When CdPb<sub>2</sub>S<sub>3</sub> [Pnma] is calculated with DD-r2SCANH with spin-orbit coupling, the calculated VBM–CBM gap is 1.77 eV. We ran r2SCAN on Na7Bi3Nb4O21 [R3] and found that its calculated VBM–CBM gap is 2.19 eV. When Co8Ni [I4/mmm] is calculated with r2SCAN, the calculated VBM–CBM gap is 0.00 eV. When Al<sub>2</sub>CaAs<sub>2</sub> [P6<sub>3</sub>/mmc] is calculated with HSEsol, the calculated VBM–CBM gap is 0.72 eV. When Li2CaLuMgAlN4 [Pc] is calculated with HSE06, the calculated VBM–CBM gap is 2.04 eV. When Bi<sub>2</sub>BaS<sub>4</sub> [R-3m] is calculated with HSE06 with spin-orbit coupling, the calculated VBM–CBM gap is 1.03 eV. We ran HSE06 on K2PdSe2 [Cmc21] and found that its calculated VBM–CBM gap is 2.02 eV. We ran HSE06 on Sc<sub>2</sub>Si<sub>2</sub>Te<sub>3</sub>S<sub>3</sub> [P1] and found that its calculated VBM–CBM gap is 1.69 eV. We ran r2SCANh on geikielite (magnesium metatitanate) and found that its calculated VBM–CBM gap is 5.02 eV. Experimentally, it has a band gap of 3.7 eV (298 K). We ran evGW0 on Al<sub>2</sub>Ir<sub>4</sub>Ta<sub>3</sub>Sb<sub>3</sub> [P-43m] and found that its calculated VBM–CBM gap is 0.93 eV. When Nb<sub>6</sub>Al<sub>2</sub>O<sub>11</sub> [P-3m1] is calculated with HSEsol, the calculated VBM–CBM gap is 1.66 eV. When AlSb [F-43m] is calculated with DD-r2SCANH with spin-orbit coupling, the calculated VBM–CBM gap is 1.68 eV. Experiment gives it a band gap of 1.6 eV. When Ga<sub>3</sub>CuP<sub>2</sub>S<sub>2</sub> [Pmc2<sub>1</sub>] is calculated with HSE06, the calculated VBM–CBM gap is 2.04 eV. When BaHfSi3O9 [P63] is calculated with HSE06, the calculated VBM–CBM gap is 6.70 eV. When Ti15S28 [P312] is calculated with r2SCAN+rVV10, the calculated VBM–CBM gap is 0.00 eV. When Ga<sub>2</sub>Mg<sub>3</sub>BaGe<sub>2</sub>O<sub>10</sub>Cl<sub>2</sub> [P-1] is calculated with HSE06, the calculated VBM–CBM gap is 5.64 eV. We ran HSE06 on In15IrV15AsO64 [P1] and found that its calculated VBM–CBM gap is 1.74 eV. We ran r2SCANh on Mg<sub>6</sub>Nb<sub>5</sub>O<sub>21</sub>P [Cm] and found that its calculated VBM–CBM gap is 5.19 eV. When Na3Ga2(PO4)3 [Ia-3d] is calculated with HSE06, the calculated VBM–CBM gap is 6.46 eV. When Au<sub>5</sub>K<sub>2</sub>Cs<sub>6</sub>Br<sub>3</sub> [P4/mmm] is calculated with HSE06, the calculated VBM–CBM gap is 0.61 eV. We ran r2SCAN on AuTi [P4/mmm] and found that its calculated VBM–CBM gap is 0.00 eV. We ran HSE06 on Al<sub>4</sub>HgMg<sub>9</sub>Se<sub>16</sub> [C2] and found that its calculated VBM–CBM gap is 2.84 eV. When Cd<sub>3</sub>Se<sub>2</sub>S [Cc] is calculated with G0W0 with spin-orbit coupling, the calculated VBM–CBM gap is 1.81 eV. When ZnRb<sub>2</sub>SiTe<sub>4</sub> [I-42m] is calculated with HSE06, the calculated VBM–CBM gap is 1.87 eV.